First-principles data

Compound	Symmetry	Method	Remark	Result	expt.
K2Ru3Ge3	P-6m2	r2SCAN+rVV10	the magnetic order is undecided	largest atomic magnetic moment 0.45 Bohr magnetons; μ_0M 0.08 T; unsigned degree of spin polarisation at E_F 18 %; energy of the lowest non-ferromagnetic order relative to the ferromagnetic state 0.0 meV per magnetic atom	-
LiFeAlSi	F-43m	DFT (r2SCAN)	-	largest atomic magnetic moment 1.64 Bohr magnetons; μ_0M 0.00 T; unsigned degree of spin polarisation at E_F 0.0 %; energy of the lowest non-ferromagnetic order relative to the ferromagnetic state -35 meV per magnetic atom	-
BaFe2Se4	I4/m	DFT (r2SCAN)	-	largest atomic magnetic moment 3.27 Bohr magnetons; μ_0M 0.00 T	ordered moment 2.09 μB (for Fe, 2 K, neutron powder diffraction)
Co2Ni2Be3Ge	R-3m	DFT (r2SCAN)	-	largest atomic magnetic moment 0.71 Bohr magnetons; μ_0M 0.00 T; unsigned degree of spin polarisation at E_F 0.0 %; energy of the lowest non-ferromagnetic order relative to the ferromagnetic state -35 meV per magnetic atom	-
NiCoO2	R-3m	r2SCAN+U	-	largest atomic magnetic moment 2.59 Bohr magnetons; μ_0M 0.31 T; energy of the lowest non-ferromagnetic order relative to the ferromagnetic state -86 meV per magnetic atom	-
CaMn2Sb2	P-3m1	DFT (r2SCAN)	-	largest atomic magnetic moment 4.24 Bohr magnetons; μ_0M 0.00 T; energy of the lowest non-ferromagnetic order relative to the ferromagnetic state -235 meV per magnetic atom	ordered moment 3.46 μB (for Mn, neutron diffraction)
CeThRu4B4	F222	DFT (r2SCAN)	-	largest atomic magnetic moment 0.69 Bohr magnetons; μ_0M 0.05 T; unsigned degree of spin polarisation at E_F 51 %	-
MnSn2F6	Fmm2	r2SCAN+rVV10	-	largest atomic magnetic moment 4.37 Bohr magnetons; μ_0M 0.00 T; energy of the lowest non-ferromagnetic order relative to the ferromagnetic state -9 meV per magnetic atom	-